Within PBEsol, BaSrY2O5 (barium strontium yttrium oxide) [P-1, No. 2] (+1.5% equibiaxial strain in (001)) is found to have a cell volume per atom of 16.6 Å^3/atom.

HfTaO4 (hafnium tantalum oxide) [P4/nmm, No. 129] (under 10 GPa) was studied in r2SCAN, where its cell volume per atom equals 10.1 Å^3/atom.

Within PBEsol, TiPdGe (titanium palladium germanide) [P-62m, No. 189] (under uniaxial strain of +1% in the [1-100] direction) is found to have a cell volume per atom of 15.3 Å^3/atom. Experiment gives unstrained TiPdGe (P-62m) a volume of 15.52 Å³/atom (293 K, diffraction).

PbHgS2 (lead mercury sulfide) [I-42d, No. 122] was studied in r2SCAN, where its cell volume per atom equals 27.0 Å^3/atom.

intermetallic Fe3Co4 [I4/mmm, No. 139] was studied in MACE-MPA-0 (machine-learned potential), where its cell volume per atom equals 11.6 Å^3/atom.

Within PET-OMat-S (machine-learned potential), intermetallic MnAu6Ag2 [C2/m, No. 12] is found to have a cell volume per atom of 17.6 Å^3/atom.

Within r2SCAN, Ag2AuCu5In6Sn2 [Fmm2, No. 42] (+1.2% equibiaxial strain in (010)) is found to have a cell volume per atom of 19.3 Å^3/atom.

Within PBEsol, ScAl4N5 [Imm2] is found to have a cell volume per atom of 11.2 Å^3/atom.

In4Al2Sb3As3 [P-4m2] (+1.2% biaxial strain in the (001) plane) was studied in PBEsol, where its cell volume per atom equals 29.8 Å^3/atom.

Within MACE-MPA-0 (machine-learned potential), Mg2RuH6 (magnesium ruthenium hydride) [Fm-3m, No. 225] (under uniaxial strain of -1% in the [111] direction) is found to have a cell volume per atom of 8.1 Å^3/atom.

Within SevenNet-0 (machine-learned potential), Pb2SnS3 (lead tin sulfide) [Pmmn, No. 59] is found to have a cell volume per atom of 26.9 Å^3/atom.

NbS5Se3Sn3 [Cm, No. 8] (under 2 GPa) was studied in PBEsol, where its cell volume per atom equals 22.8 Å^3/atom.

As2HgP2Zn [C2, No. 5] (C2 chemical order, 83% hetero-pairs) was studied in PBEsol, where its cell volume per atom equals 21.4 Å^3/atom.

Within HSE06, BaPdZn3 [Pm-3m] is found to have a cell volume per atom of 23.9 Å^3/atom.

Within LDA, SnZnO2 (tin zinc oxide) [P2_1/m, No. 11] (under 5 GPa) is found to have a cell volume per atom of 13.3 Å^3/atom.

Within r2SCAN, intermetallic BaPdGa6 [P4/mmm, No. 123] is found to have a cell volume per atom of 20.2 Å^3/atom.

Within r2SCAN, Ni5CuSb2 (nickel copper antimonide) [R-3m, No. 166] (R-3m chemical order, 50% hetero-pairs) is found to have a cell volume per atom of 13.4 Å^3/atom.

Within rVV10, Fe2Sb3 (iron antimonide) [R-3c, No. 167] (-1.5% equibiaxial strain in (0001)) (remark: doubtful) is found to have a cell volume per atom of 20.0 Å^3/atom.

In5GaSb6 (indium gallium antimonide) [C222, No. 21] (+3% equibiaxial strain in (010)) was studied in MACE-MPA-0 (machine-learned potential), where its cell volume per atom equals 35.7 Å^3/atom.

Within PET-OMat-S (machine-learned potential), FeRh2In [Pm-3m] is found to have a cell volume per atom of 15.3 Å^3/atom.

Within r2SCAN+D3(BJ), Ca2Ir4InGe3 [P-4m2] (-2.4% uniaxial strain along [001]) is found to have a cell volume per atom of 18.4 Å^3/atom.

Within HSE06+D3(BJ), C4H10Br2CuN10 [P-1] is found to have a cell volume per atom of 10.8 Å^3/atom. Experiment gives it a volume of 11.06 Å³/atom (295 K, diffraction).

intermetallic VAg5 [P2/m, No. 10] was studied in r2SCAN, where its cell volume per atom equals 17.2 Å^3/atom.

Al4As3N [Amm2, No. 38] (under 4 GPa) was studied in PET-OMat-S (machine-learned potential), where its cell volume per atom equals 18.8 Å^3/atom.